1T-iridium ditelluride, two-dimensional structure, 2 layers | LDA | DOS near EF (about ±0.2 eV) 0.696 states/eV per atom
Mg2CdZnTeSO2 (Pm) | BLYP (remark: doubtful: it includes the strain energy of another functional's geometry) | formation energy per atom -1.35 eV atom⁻¹
tetragonal BaFe2As2 (I4/mmm), (100) surface, 11.7 Å film | r2SCAN+rVV10 (remark: doubtful) | WF 3.79 eV; vs experiment: BaFe2As2 (122-type iron arsenide, I4/mmm): work function = 1.8 eV ((001) face, photoemission spectroscopy)
B1 cadmium sulphide | HSE06 | calculated Eg (direct) 3.035 eV; vs experiment: CdS (P63mc): band gap = 2.4 eV (bulk)
hexagonal cesium magnesium chloride (#194), (11-20)-oriented surface, 7.5 Å film | GGA-PBE | mean NN distance 2.694 angstrom | film thickness t from the outermost nuclear positions 6.747 angstrom | shortest nearest-neighbor distance 2.445 angstrom
spinel Zn2SnO4 (Fd-3m), neutral O vacancy, 28-atom cell | HSE03 | calculated maximum gap around the Fermi energy 1.532 eV | calculated gap between the highest occupied and lowest unoccupied levels 1.532 eV
GeSi5 (#164), Al_{Ge} center, 1 in 8 | GGA-PBE | lattice parameter along the a axis 3.907 angstrom | c lattice constant 19.14 angstrom | mean distance between the dopant and its 4 nearest neighbours 2.433 angstrom | per-atom volume change ΔV/V0 0.270 %
In2SiGeO7 (#8) | mBJ (remark: doubtful) | hole effective mass (harmonic mean over directions) 2.721 m_0
cesium hexaiodostannate double perovskite, (111)-oriented surface, 7.0 Å film | LDA | calculated Eg (direct) 0.314 eV
Hg5S4Se (#119), (100)-oriented surface, 4.2 Å film | GGA-PBEsol | calculated band gap Eg 1.10 eV
Sn5Ge11 (tin germanide) (#25), As_{Ge} center (site 3 of 7), 9.09% As | LDA (remark: doubtful) | DOS near EF (about ±0.4 eV) 0.191 states/eV per atom
rutile germania (#136), (001)-oriented surface, 5.8 Å film | GGA-PBEsol (remark: doubtful: it includes the strain energy of another functional's geometry) | E_surf 1.79 J/m^2